Simulation summary

Crystal & Space group & System & Theory & Remark & Result & experiment \\
\hline
alpha-MnTe & - & -3% (0001) biaxial strain, out-of-plane dimension fixed & DFT (PBEsol) & - & magnetization M 0.00 μB per atom & - \\
cubic BaSnO$_{3}$ & No. 221 & relaxed from P4mm & DFT (PBEsol) & - & ΔH$_{f}$ -2.31 eV/atom & - \\
ordered Si$_{2.5}$Ge$_{0.5}$N$_{4}$ & No. 6 & [100] axis strained by +3%, remaining dimensions unchanged & DFT (PBEsol) & - & nearest-neighbor distance averaged over all atoms 1.762 Å; minimum first-shell coordination distance d$_{min}$ of N 1.735 Å; longest N bond length in the first coordination shell 1.867 Å & - \\
Ga$_{2}$AlAs$_{3}$ & No. 44 & (001) plane strained biaxially by +1% & SevenNet-l3i5 (machine-learned potential) & - & elastic strain energy 1.255 meV per atom; mean in-plane stress σ$_{∥}$ (positive = tensile) 0.843 GPa & - \\
Co$_{2}$GdKO$_{6}$ & P4/mmm & using the KScCo$_{2}$O$_{6}$ cell parameters & DFT (PBEsol) & - & magnetization M 1.09 μB per atom & - \\
TaAlCo$_{4}$ & No. 216 & - & DFT (PBEsol) & - & calculated density 10.47 g/cm3; nearest-neighbor distance averaged over all atoms 2.436 Å; lattice parameter along the a axis 6.552 Å; average nearest-neighbor distance at the 16-coordinate Al site 2.745 Å & - \\
tetragonal SrRuO$_{3}$ & No. 140 & - & DFT (PBE) & - & density of electronic states g(E) within roughly 0.2 eV on either side of the Fermi level 0.453 states/eV per atom; spin polarization near the Fermi level -31.84 %; largest on-site spin moment 1.270 Bohr magnetons & SrRuO3 (Pnma): ordered moment = 1.4 μB (for Ru, neutron powder diffraction) \\
ordered Hf$_{0.25}$Ti$_{0.75}$O$_{2}$ & No. 12 & - & GLLB-SC & doubtful & m$_{e}$* 1.24 m_e & - \\
Zr3InN4 & Pm-3m & - & SevenNet-0 (machine-learned potential) & - & ΔH$_{f}$ -1.12 eV/atom & - \\
NaFeF4 & P21/c & - & PBE+U & - & atomic volume 13.6 A^3/atom & volume = 12.99 Å³/atom (diffraction) \\
ordered Mg$_{0.25}$Cd$_{0.25}$Zn$_{0.5}$O & No. 6 & - & DFT (PBE) & - & atomic volume 13.4 A^3/atom & - \\
MgZnO2 & P-4m2 & +2% biaxial strain in the (001) plane & SCAN & - & atomic volume 11.8 A^3/atom & - \\